Calculated properties

Mg4CdTe5 (R3m), Vac_{Te}× (site 1 of 5), 30-atom simulation cell | DFT-HSE06 | calculated largest spacing between adjacent energy levels near the Fermi level: 2.111 eV | calculated HOMO-LUMO gap: 2.111 eV
RbLi2InCl6 (R-3), H_{i}×, 30-atom simulation cell | HISS | calculated largest spacing between adjacent energy levels near the Fermi level: 3.073 eV | calculated HOMO-LUMO gap: 1.785 eV | total spin magnetic moment of the cell: 1 μ_B | highest spin moment of any atom: 0.338 μ_B
Sn3PtS3Se5 (P3m1), Bi_{Sn} (site 2 of 3), 1 of 9 replaced | AK13 | calculated largest spacing between adjacent energy levels near the Fermi level: 0.839 eV | calculated HOMO-LUMO gap: 0.000 eV
SeS2 (P1), In_{Se} (site 1 of 2), 1 of 12 replaced | HSE06+D3(BJ) | calculated largest spacing between adjacent energy levels near the Fermi level: 0.890 eV | calculated HOMO-LUMO gap: 0.634 eV | highest spin moment of any atom: 0.196 μ_B
Mg2ScSbO6 (R3), Vac_{Mg}× (site 2 of 2), 40-atom simulation cell | GW (G0W0@r2SCAN) | calculated largest spacing between adjacent energy levels near the Fermi level: 4.479 eV
ZnCo2O4 (Fd-3m) | WC | calculated largest spacing between adjacent energy levels near the Fermi level: 0.697 eV | calculated HOMO-LUMO gap: 0.697 eV [measured: ZnCo2O4 (Fd-3m): band gap = 1.3 eV (film, x-ray photoemission and absorption with optical spectroscopy)]
WO2Cl2, S_{Cl} in a sheet, 25% S-doped | TASK | calculated largest spacing between adjacent energy levels near the Fermi level: 0.871 eV | calculated HOMO-LUMO gap: 0.708 eV
Ga5AlAs2Sb4 (Pm), Si_{Sb} (site 2 of 4), 25% Si-doped | DFT-HSE06 | calculated largest spacing between adjacent energy levels near the Fermi level: 0.542 eV | calculated HOMO-LUMO gap: 0.000 eV
VSbO5 (C2/c) | HSE12 | calculated largest spacing between adjacent energy levels near the Fermi level: 3.993 eV | calculated HOMO-LUMO gap: 3.993 eV
Ca4Al5NiO13 (P1), close pair | DFT-HSE06 | calculated largest spacing between adjacent energy levels near the Fermi level: 3.417 eV | calculated HOMO-LUMO gap: 3.417 eV | total spin magnetic moment of the cell: 6 μ_B | highest spin moment of any atom: 2.084 μ_B | defect–defect interaction energy (negative if attractive): -0.041 eV
BaOsCoO6 (P312), Os_{i}×, 27-atom simulation cell | PBE0-1/3 | calculated largest spacing between adjacent energy levels near the Fermi level: 1.974 eV | calculated HOMO-LUMO gap: 1.974 eV | total spin magnetic moment of the cell: 1 μ_B | highest spin moment of any atom: 1.688 μ_B
B6As5Sb (Pm), Si_{B} (site 6 of 6), 1 of 24 replaced | DFT-r2SCAN | calculated largest spacing between adjacent energy levels near the Fermi level: 0.973 eV | calculated HOMO-LUMO gap: 0.000 eV
K2TaNbO6 (I4mm), V substituting for Nb, 1 in 4 | DFT-HSE06 (remark: doubtful: the cells may differ in a second way, such as a distortion that only some of them made, so their differences needn't come from the stated change) | calculated largest spacing between adjacent energy levels near the Fermi level: 3.219 eV | calculated HOMO-LUMO gap: 3.219 eV [measured: undoped KTa0.5Nb0.5O3 (alloy): band gap = 3.6 eV]
LiScNiSi (F-43m) | DFT-HSE06 | calculated largest spacing between adjacent energy levels near the Fermi level: 0.943 eV | calculated HOMO-LUMO gap: 0.943 eV
Mg2Cd5Te7 (R3m) | DFT-HSE06 | calculated largest spacing between adjacent energy levels near the Fermi level: 1.845 eV | calculated HOMO-LUMO gap: 1.845 eV
Y3PO3 (P-1) | DD-r2SCANH | calculated largest spacing between adjacent energy levels near the Fermi level: 2.502 eV | calculated HOMO-LUMO gap: 2.502 eV
HgZnTe2 (P3m1), Cl_{Te} (next to 4 Hg), 1 of 16 replaced | DFT-HSE06 | calculated largest spacing between adjacent energy levels near the Fermi level: 0.539 eV | calculated HOMO-LUMO gap: 0.000 eV
AgRhGeS4 (Imma), As_{S} (next to 1 Ag, 1 Ge and 2 Rh), 1 of 16 replaced | optB86b-vdW | calculated largest spacing between adjacent energy levels near the Fermi level: 0.453 eV | calculated HOMO-LUMO gap: 0.000 eV
RbC2N2I3 (Pmmn) | PBEsol+D3(BJ) | calculated largest spacing between adjacent energy levels near the Fermi level: 3.018 eV | calculated HOMO-LUMO gap: 3.018 eV
In3GaAl4P8 (P3m1) | mBEEF | calculated largest spacing between adjacent energy levels near the Fermi level: 1.351 eV | calculated HOMO-LUMO gap: 1.351 eV
CsCaAt3 (Cmcm), I_{At} (4-fold site), 16.7% I-doped | r2SCAN0 | calculated largest spacing between adjacent energy levels near the Fermi level: 4.800 eV | calculated HOMO-LUMO gap: 4.800 eV
chalcopyrite CuInS2 (I-42d), Li substituting for Cu, 1 in 8 | AK13 | calculated largest spacing between adjacent energy levels near the Fermi level: 1.043 eV | calculated HOMO-LUMO gap: 1.043 eV [measured: undoped CuInS2 (chalcopyrite, I-42d): band gap = 1.5 eV (298 K)]
Cd2SnSi2O8 (C2/m) | DFT-HSE06 | calculated largest spacing between adjacent energy levels near the Fermi level: 2.760 eV | calculated HOMO-LUMO gap: 2.760 eV
Cd3ZnS4 (Pm), Te_{S} (site 1 of 8), 6.25% Te-doped | B3LYP | calculated largest spacing between adjacent energy levels near the Fermi level: 2.047 eV | calculated HOMO-LUMO gap: 2.047 eV